First-principles data

We ran DFT-HSE06 on delafossite AgInO2 and found that its calculated band gap is 1.62 eV. When it is measured, the optical gap is 2.1 eV (from a Tauc plot, at an unstated temperature, by diffuse reflectance, on a powder).